Calculated properties

With PBEsol, we obtain for tetragonal cerium hafnium oxide (CeHfO4) (P4/nmm) (superlattice with a 2 + 2 repeat) a density of 8.905 g/cm³, an average distance from each atom to its closest neighbor of 2.247 Å, a lattice parameter a of 3.684 Å, a c-axis lattice parameter of 10.51 Å, an average distance between Ce and its 8 nearest neighbours of 2.307 Å and an average distance between Hf and its 8 nearest neighbours of 2.221 Å.

With PBE, we obtain for tetragonal zirconium titanium nitride (ZrTiN2) (P4/nmm) (superlattice with a 2 + 2 repeat) a density of 6.306 g/cm³, an average distance from each atom to its closest neighbor of 2.128 Å, a lattice parameter a of 3.155 Å, a c-axis lattice parameter of 8.839 Å, an average distance between Zr and its 6 nearest neighbours of 2.247 Å and an average distance between Ti and its 6 nearest neighbours of 2.201 Å.

Calculations on SrMg2Bi2 (P-3m1) with PBE yield a density of 5.629 g/cm³, an average distance from each atom to its closest neighbor of 3.064 Å, a lattice parameter a of 4.850 Å, a c-axis lattice parameter of 8.025 Å and an average distance between Sr and its 6 nearest neighbours of 3.458 Å.

With r2SCAN, we obtain for tetragonal BiLa4SbO4 (P4/mmm) (superlattice with a 1 + 1 repeat) a density of 6.759 g/cm³, an average distance from each atom to its closest neighbor of 2.628 Å, a lattice parameter a of 4.062 Å, a c-axis lattice parameter of 14.15 Å, an average distance between Bi and its 20 nearest neighbours of 3.966 Å and an average distance between Sb and its 20 nearest neighbours of 3.875 Å.

Calculations on cubic CdCsBr3 with r2SCAN yield a density of 4.724 g/cm³, an average distance from each atom to its closest neighbor of 3.002 Å, a lattice parameter a of 5.545 Å and an average distance between Br and its 2 nearest neighbours of 2.773 Å. When it is measured, a = 5.33 Å (diffraction). When CdCsBr3 (hexagonal, P63/mmc) is measured, the density is 4.77 g/cm³.

With PBE, we obtain for trigonal lutetium yttrium oxide (LuYO3) (P3m1) a density of 7.833 g/cm³, an average distance from each atom to its closest neighbor of 2.246 Å, a lattice parameter a of 3.618 Å, a c-axis lattice parameter of 5.833 Å and an average distance between Lu and its 7 nearest neighbours of 2.342 Å.

With PBE, we obtain for tetragonal lead chloride (PbCl2) (P4_2/mnm) a density of 4.453 g/cm³, an average distance from each atom to its closest neighbor of 2.923 Å, a lattice parameter a of 6.817 Å, a c-axis lattice parameter of 4.463 Å and an average distance between Cl and its 3 nearest neighbours of 2.927 Å. Experiment gives PbCl2 (cotunnite, Pnma) a density of 5.85 g/cm³.

With PBEsol, we obtain for A15 Nb3Al (Pm-3n) a density of 7.481 g/cm³, an average distance from each atom to its closest neighbor of 2.645 Å, a lattice parameter a of 5.139 Å and an average distance between Al and its 12 nearest neighbours of 2.873 Å. Experiment gives it a density of 7.3 g/cm³ (A15) and a = 5.198 Å.